DFT results

crystal & symmetry & system & theory & remark & result & measured \\
\hline
Mo$_3$Nb$_2$ & - & film with its surfaces parallel to the (100) planes, about 13 Å thick ({211} on the underlying cubic axes), with Ta for the outermost Mo & GGA-PBE & - & avg. NN distance r$_{NN}$ 2.704 angstrom; vertical height h between the lowest and highest atoms 11.62 angstrom; separation between a replacement atom and the closest atom in the rest of the thin film 2.645 angstrom & - \\
zinc-blende aluminium phosphide & - & (110) slab, 17.5 Å film & GGA-PBE & - & computed lowest direct bandgap 1.574 eV & bulk AlP (zincblende, F-43m): smallest direct gap 3.62 eV (298 K) \\
ScYN$_2$ & P4/mmm & (110) slab, 21.3 Å film & BLYP & - & ionisation energy 3.02 eV & - \\
ordered K$_{0.5}$Li$_{0.5}$Ta$_{0.5}$Nb$_{0.5}$O$_3$ & R3 & - & GGA-PBEsol & - & cell volume per atom 12.3 Å³/atom & - \\
ZrSi2-type hafnium digermanide & - & (001) slab, 3.7 Å film & GGA-PBE & - & electron work function 4.14 eV & - \\
Li2ZrMoO6 & R-3 & - & LDA & - & hole conductivity effective mass (directional harmonic mean) 1.875 m_e; Voigt–Reuss–Hill shear modulus 81.80 GPa; Hill-averaged Young's modulus 206.6 GPa; elastic stiffness constant C$_{11}$ 250.8 GPa; elastic stiffness constant C$_{12}$ 61.51 GPa & - \\
ZrSiC2 & R3m & (11-20) surface, 8.2 Å film & LDA & - & EA 3.25 eV & - \\
Au4Ag & R-3m & (10-11) surface, 10.1 Å film & EAM (force field) & - & specific surface energy 1.09 J/m^2 & - \\
tantalum mononitride (TaN) & P-3m1 & neutral vacancy on the Ta sublattice ($\mathrm{V_{Ta}}$), 36-atom cell & GGA-PBEsol & - & avg. 1NN radial relaxation around the defect (+ outward, − inward) 0.050 angstrom; largest displacement of a host atom 0.135 angstrom & - \\
rock-salt AlAs & Fm-3m & neutral Al vacancy, 54-atom cell, Al-rich & r²SCAN & doubtful & E$_{form}$ 1.53 eV & - \\
rutile iridium dioxide & - & (100) slab, 17.9 Å film & GGA-PBEsol & - & near-Fermi-level density of states (DOS, window half-width ≈ 0.2 eV) 0.657 states/eV per atom & - \\
In2GaAs3 & Imm2 & (100) surface, 8.4 Å film & HSEsol & - & computed band gap 1.62 eV & - \\
AgMg2 & P63/mmc & - & PET-OMAD-S (machine-learned potential) & - & B$_0$ 42 GPa & - \\
TiNb3Al2C2 & P3m1 & B substituting for C (next to 3 Nb and 3 Ti), 1 in 8 & GGA-PBE & - & near-Fermi-level density of states (DOS, window half-width ≈ 0.4 eV) 0.363 states/eV per atom & - \\
ZnBe & R-3m & - & GGA-PBEsol & - & ρ$_{0λ}$ along c 15.40 10⁻¹⁶ Ω m²; ΔE$_{mix}$ vs. P63/mmc Be and P63/mmc Zn 105.9 meV per atom & - \\
wurtzite beryllium selenide & - & (11-20) slab, 11.0 Å film & HSE03 & - & computed band gap 3.81 eV & bulk BeSe (F-43m): band gap 4.2 eV \\
Al$_2$InP$_3$ & P3m1 & (11-20) slab, 4.0 Å film & GGA-PBE & - & EA 3.70 eV & - \\
L12 AuAg$_3$ & Pm-3m & - & WC & - & B$_0$ 140 GPa & - \\
NbTa$_2$C$_3$ & Immm & (001) slab, 4.7 Å film & LDA & - & electron work function 4.19 eV & - \\
PtSeTe & P3m1 & neutral Pt-on-Te antisite, 27-atom cell, from the pure elements & PET-OMAD-S (machine-learned potential) & - & E$_{form}$ 1.65 eV & - \\
scrutinyite-type stannic oxide & - & (001) slab, 13.1 Å film & HSE06@PBE & - & computed lowest direct bandgap 2.105 eV & SnO2 (Pbcn): band gap 3.74 eV (film, optical transmission) \\
hafnium diselenide (HfSe$_2$) & - & vanadium at the Hf position in a sheet, 1 in 12 & r²SCAN & - & max. atomic spin moment m$_s$ 1.491 Bohr magnetons & - \\
ordered Hf$_{0.2}$Zr$_{0.8}$O$_2$ & I4/m & vanadium at the Hf position, 1 in 4 & HSE03 & - & computed HOMO-LUMO gap 2.088 eV; total magnetic moment per cell 1 Bohr magnetons; max. atomic spin moment m$_s$ 0.950 Bohr magnetons & - \\
Al$_2$NiRu & P4/mmm & (110) slab, 6.3 Å film & GGA-PBEsol & - & specific surface energy 2.18 J/m^2 & - \\
TiNbO4 & I-4m2 & - & MACE-MPA-0 (machine-learned potential) & - & cell volume per atom 12.5 Å³/atom & - \\
WVGe$_2$Si$_2$ & P4/mmm & (110) slab, 6.8 Å film & GGA-PBEsol & - & near-Fermi-level density of states (DOS, window half-width ≈ 0.2 eV) 0.931 states/eV per atom & - \\
kesterite-type copper zinc silicon selenide & - & - & r²SCAN & - & computed largest spacing between adjacent energy levels near the Fermi level 1.125 eV; computed HOMO-LUMO gap 1.125 eV & Cu2ZnSiSe4 (Pmn21): band gap 2.35 eV (roughly, a direct gap, at room temperature, by electrolyte electroreflectance, on a single crystal) \\
anosovite-type tantalum(V) nitride & - & (001) slab, 10.3 Å film & LDA & - & ionisation energy 5.18 eV & Ta3N5 (orthorhombic, Cmcm): ionisation energy 6.2 eV (nanostructure, UPS) \\
Al$_4$ZnPd & R-3m & (11-20) slab, 8.3 Å film & optB86b-vdW & doubtful: it includes the strain energy of another functional's geometry & specific surface energy 1.32 J/m^2 & - \\
MoWN & I4$_1$md & - & WC & - & near-Fermi-level density of states (DOS, window half-width ≈ 0.2 eV) 0.645 states/eV per atom & - \\
epsilon-indium monoselenide & - & Bi at the Se position ($\mathrm{Bi_{Se}}$) (site 2 of 2), 1 in 16 & PBE+D3(BJ) & - & cell length a 4.051 angstrom; lattice constant c 16.61 angstrom; average of the 3 shortest interatomic distances from the doping site 2.868 angstrom; change in cell volume per atom 1.670 % & - \\
MnP-type PdSi & Pnma & (010) surface, 5.1 Å film & GGA-PBEsol & - & specific surface energy 1.53 J/m^2 & - \\